{"formula": "Pt₄O₄SeS₃", "sg": "P3m1", "xc": "rVV10", "average electron effective mass [mₑ]": 0.56}
{"formula": "LaAuAl₃", "sg": "I4mm", "case": "neutral Au vacancy defect, 25-atom cell", "xc": "DFT (PBEsol)", "mean radial displacement of the defect's first coordination shell (positive outward) [Å]": -0.223, "max. displacement of host atoms [Å]": 0.269}
{"formula": "Si2CGe", "sg": "P63mc", "case": "(11-20) surface, 6.9 Å film", "xc": "DFT (PBEsol)", "calculated electronic band gap [eV]": 0.39}
{"formula": "Ga3AlP2As2", "sg": "R3m", "xc": "PBEsol+D3(BJ)", "calculated maximum gap around the Fermi energy [eV]": 1.203, "calculated electronic gap between occupied and empty levels [eV]": 1.203}
{"formula": "NaCl-type YSe", "case": "P at the Se position, 1 in 16", "xc": "DFT (r2SCAN)", "ΔE_sub [eV]": -0.31}
{"formula": "Cd₃In", "sg": "R3̄m", "xc": "DFT (PBEsol)", "remark": "doubtful: it relaxed to a cell whose proportions differ from the given one's by over 8%", "ΘD (elastic) [K]": 148.8}
{"formula": "ordered W₀.₇₅Mo₀.₂₅S₁.₂₅Se₀.₇₅", "sg": "P3m1", "case": "neutral Cu interstitial, 36-atom cell, from the pure elements", "xc": "optB88-vdW", "remark": "doubtful: it includes the strain energy of another functional's geometry", "E_form [eV]": 1.60}
{"formula": "MoPt2", "sg": "Immm", "xc": "DFT (PBEsol)", "cell parameter a [Å]": 2.745, "b-axis lattice constant [Å]": 3.932, "length of lattice vector c [Å]": 8.262, "D_calc [g/cm^3]": 18.11, "mean nearest-neighbour distance [Å]": 2.715, "minimum atomic pair distance r_min [Å]": 2.700, "measured": "a = 2.748, b = 3.915, c = 8.238 Å (diffraction, on the paper's own axes)"}
{"formula": "Cu₄OSe", "sg": "P4̄3m", "xc": "DFT (PBEsol)", "mh* (harmonic average over directions) [mₑ]": 0.418}
{"formula": "ordered W₀.₂₅Mo₀.₇₅Se₀.₂₅S₁.₂₅Te₀.₅", "sg": "Pm", "xc": "SevenNet-l3i5+D3(BJ) (machine-learned potential)", "volume [Å^3/atom]": 19.2}
{"formula": "tetragonal perovskite KNbO₃", "case": "neutral K vacancy defect, 30-atom cell", "xc": "hybrid DFT (HSE06)", "calculated maximum gap around the Fermi energy [eV]": 2.310, "calculated electronic gap between occupied and empty levels [eV]": 0.000, "total magnetic moment per cell [Bohr magnetons]": 1, "highest spin moment of any atom [Bohr magnetons]": 0.159}
{"formula": "Co₂ZrSi₂", "sg": "I4/mmm", "case": "(1 0 0)-oriented surface, 7.4 Å film", "xc": "DFT (PBEsol)", "surface energy [J/m2]": 2.89}
{"formula": "BP", "sg": "I4̄m2", "case": "As at the P position, under +1.6% of biaxial strain in the (001) plane, 1 in 16", "xc": "BLYP+D3(BJ)", "remark": "doubtful: it includes the strain energy of another functional's geometry", "ΔE_sub [eV]": 0.88}
{"formula": "Cs2NbSbO6", "sg": "Fm-3m", "xc": "hybrid DFT (HSE06)", "remark": "doubtful: it includes the strain energy of another functional's geometry", "alloy formation enthalpy from the Pm3̄m parent compounds CsSbO₃ and CsNbO₃ [meV/atom]": -39.09}
{"formula": "NiPt", "sg": "R3̄m", "case": "(112̄0)-oriented surface, 5.4 Å film", "xc": "DFT (PBEsol)", "mean nearest-neighbour distance [Å]": 2.493, "film thickness measured between the outermost atomic centers [Å]": 3.952, "minimum atomic pair distance r_min [Å]": 2.461}
{"formula": "La₅YO₉", "sg": "P3m1", "case": "neutral La vacancy defect (site 4 of 5), 45-atom cell, from the pure elements", "xc": "SevenNet-l3i5 (machine-learned potential)", "E_form [eV]": 11.33}